First-principles data

Within r²SCAN, the Ti₄NiC₂ (023) surface (Cmcm) (NM calculation) is found to have a workfunction of 3.9 eV.

MgGaAlO₄ (P4₁22) was studied in r2SCAN, Reuss's bound at 300 K, where its r2SCAN Reuss-averaged bulk modulus at 300 K equals 197.9 GPa.

Within HSE, Zr₃PtC (Cmcm) is found to have a ρ of 9.10 g/cm^3 and an E_hull (compound itself excluded from the hull) of -6 meV per atom.

Na₃SrMnN₃ (P3̄1m) was studied in HSE, where its calculated bandgap equals 0.0 eV.

the H-LaBO₃ (001) surface was studied in r²SCAN, where its surface energy per unit area equals 0.7 J m-2.

Within RPBE, Rh₃Ge₂Si (P1) (remark: +0.48 eV on another face) is found to have an Ead of O using RPBE of 0.25 eV.

Within GGA-PBEsol, η-carbide-type Zr₃Zn₃O is found to have a ρ of 7.50 g/cm^3, an E_hull (compound itself excluded from the hull) of -18 meV per atom and a Fermi-level density of states of 0.74 per eV per atom.

Within r²SCAN, Ra₂SrOsO₆ (Fm3̄m) is found to have a volume per atom of 16 Å^3/atom.

Ba₆Rh (Pnma) was studied in r²SCAN, where its largest atomic magnetic moment equals 0.05 Bohr magnetons, its saturation magnetisation μ_0M_s equals 0.00 T and its absolute spin polarisation at the Fermi level equals 0.00 %.

K₂CuVSe₄ (Fddd) was studied in r²SCAN, where its calculated bandgap equals 1.2 eV.

ScHfSb (P4/nmm) was studied in r2SCAN, for its lowest face, where its E_surf equals 0.81 J m-2 and its electron work function equals 2.84 eV.

Bi₃AlSi₆O₁₈ (P3) was studied in r2SCANh, where its E_f equals -2.5 eV/atom.

Within r²SCAN, Pr₂SiP (Cmcm) (remark: another defect is cheaper) is found to have an energy cost of the most favourable interchange of two atoms of different species of 7.15 eV.

Within r²SCAN, PrSn₂ (Cmmm) is found to have a compression modulus of 55 GPa.

A neutral O-site vacancy in AgBi₅Nb₄O₁₈ (Cm) (O-rich growth conditions) was studied in r²SCAN, where its E_f equals 4.3 eV.

When BaWO4 (I41/a) is measured, the formation enthalpy is -407.7 kcal/mol (298 K). Within HSE, tetragonal BaWO₄ is found to have an E_f of -2.7 eV/atom.

HfMn6Si6 (P6/mmm) was studied in r²SCAN, where its ρ equals 6.71 g/cm^3, its E_hull (compound itself excluded from the hull) equals 3 meV per atom, its atomization energy per atom equals 4.56 eV/atom and its Fermi-level density of states equals 0.21 per eV per atom.

Within r²SCAN, ZnGa₂Ge₃Te₂ (C2) is found to have a net magnetization of 0.0 μ_B/atom.

Within r²SCAN, TiSn₄O₁₀ (P1̄) is found to have a volume per atom of 12 Å^3/atom.

Experimentally, ScPt3 (Pm-3m) has a formation enthalpy of -380 kJ/mol. Within r²SCAN, ScPt₃ (Amm2) (NM calculation) is found to have an E_f of -1.0 eV/atom.

Within r²SCAN, TaRh (P4/mmm) is found to have a ρ of 15.11 g/cm^3, an E_hull (compound itself excluded from the hull) of 23 meV per atom, an atomization energy per atom of 7.16 eV/atom and a Fermi-level density of states of 0.71 per eV per atom.

Na2AgGdBr6 (C2) was studied in HSE, where its calculated direct gap Eg^dir equals 4.44 eV.

Ag₂ZnIn₂S₅ (Cm) was studied in r2SCAN+rVV10, where its net magnetization equals 0.0 μ_B/atom.

Within RPBE, the Mo₃Pd₁₃ (111) surface (Amm2) (remark: on the MoPd3 side of (111), nearest to Mo) is found to have a dissociative adsorption barrier of gas-phase H₂ (RPBE) of 0.03 eV.